{"compound": "zinc-blende InSb", "space_group": "F-43m", "method": "PET-OMAD-S+D3(BJ) (machine-learned potential)", "atomic volume [Å^3/atom]": 33.3, "experiment": "volume = 34.12 Å³/atom (diffraction)"}